r²SCAN predicts that MgAl<sub>2</sub>GeN<sub>4</sub> (I-42m) (remark: without LO-TO splitting) has a highest-frequency Γ mode without LO–TO splitting of 736 cm-1. r²SCAN gives Sr2ZnPN (P21/m) (remark: without LO-TO splitting) a highest-frequency Γ mode without LO–TO splitting of 594 cm-1. r²SCAN gives Ag2PdCl4 (Cmce) (remark: without LO-TO splitting) a highest-frequency Γ mode without LO–TO splitting of 318 cm-1. r²SCAN predicts that SrCuMgF<sub>6</sub> (P-31c) (remark: without LO-TO splitting) has a highest-frequency Γ mode without LO–TO splitting of 526 cm-1. r²SCAN gives Sr4In2N (I41/amd) (remark: has imaginary modes; without LO-TO splitting) a highest-frequency Γ mode without LO–TO splitting of 353 cm-1. r²SCAN gives NZP-type KZr<sub>2</sub>(AsO<sub>4</sub>)<sub>3</sub> (remark: without LO-TO splitting) a highest-frequency Γ mode without LO–TO splitting of 1009 cm-1. r²SCAN gives BiIrO<sub>4</sub> (C2/c) (remark: without LO-TO splitting) a highest-frequency Γ mode without LO–TO splitting of 730 cm-1. r²SCAN gives Zr<sub>2</sub>Ni<sub>2</sub>AlSb (I-42d) (remark: without LO-TO splitting) a highest-frequency Γ mode without LO–TO splitting of 328 cm-1. r²SCAN predicts that Y<sub>5</sub>Ge<sub>3</sub>C (P6<sub>3</sub>/mcm) (remark: has imaginary modes; without LO-TO splitting) has a highest-frequency Γ mode without LO–TO splitting of 565 cm-1. r²SCAN+U gives Mg<sub>2</sub>InWO<sub>6</sub> (P1) (remark: without LO-TO splitting) a highest-frequency Γ mode without LO–TO splitting of 771 cm-1. r²SCAN predicts that delta-LiAlO<sub>2</sub> (remark: without LO-TO splitting) has a highest-frequency Γ mode without LO–TO splitting of 654 cm-1. r²SCAN+rVV10 gives Ba3SbBO3 (P63/mmc) (remark: without LO-TO splitting) a highest-frequency Γ mode without LO–TO splitting of 1190 cm-1. r²SCAN+rVV10 gives BaAg<sub>2</sub>SiSe<sub>2</sub>S<sub>2</sub> (C2) (remark: without LO-TO splitting) a highest-frequency Γ mode without LO–TO splitting of 505 cm-1. r²SCAN predicts that CaCu3Pt4O12 (Im-3) (remark: has imaginary modes; without LO-TO splitting) has a highest-frequency Γ mode without LO–TO splitting of 654 cm-1. r²SCAN predicts that Li<sub>2</sub>O<sub>2</sub> (P4<sub>2</sub>/mnm) (remark: without LO-TO splitting) has a highest-frequency Γ mode without LO–TO splitting of 876 cm-1. Experiment gives Li2O2 (P63/mmc) a highest zone-centre phonon of 790 cm⁻¹ (powder, Raman). r²SCAN gives YSnF<sub>7</sub> (P2<sub>1</sub>) (remark: without LO-TO splitting) a highest-frequency Γ mode without LO–TO splitting of 637 cm-1. r²SCAN gives NaPrTiO<sub>4</sub> (P4/nmm) (remark: without LO-TO splitting) a highest-frequency Γ mode without LO–TO splitting of 909 cm-1. r²SCAN predicts that CoSbS3 (Pnma) (remark: without LO-TO splitting) has a highest-frequency Γ mode without LO–TO splitting of 378 cm-1. r²SCAN predicts that CaC2 (Immm) (remark: without LO-TO splitting) has a highest-frequency Γ mode without LO–TO splitting of 1930 cm-1. Experimentally, CaC2 (I4/mmm) has a highest zone-centre phonon of 1858 cm⁻¹ (Raman). r²SCAN gives Mn<sub>4</sub>Al<sub>13</sub>Si<sub>4</sub> (F-43m) (remark: without LO-TO splitting) a highest-frequency Γ mode without LO–TO splitting of 486 cm-1. r²SCAN predicts that ordered Sc<sub>2</sub>Se<sub>2.5</sub>S<sub>0.5</sub> (C2/m) (remark: without LO-TO splitting) has a highest-frequency Γ mode without LO–TO splitting of 318 cm-1. r²SCAN+rVV10 gives Sr<sub>8</sub>Bi<sub>4</sub>OF<sub>2</sub> (I4/mmm) (remark: has imaginary modes; without LO-TO splitting) a highest-frequency Γ mode without LO–TO splitting of 303 cm-1. r²SCAN gives Pt5AgP (P4/mmm) (remark: has imaginary modes; without LO-TO splitting) a highest-frequency Γ mode without LO–TO splitting of 325 cm-1. r²SCAN gives Fe<sub>15</sub>Ir (Pm-3m) (remark: without LO-TO splitting) a highest-frequency Γ mode without LO–TO splitting of 306 cm-1.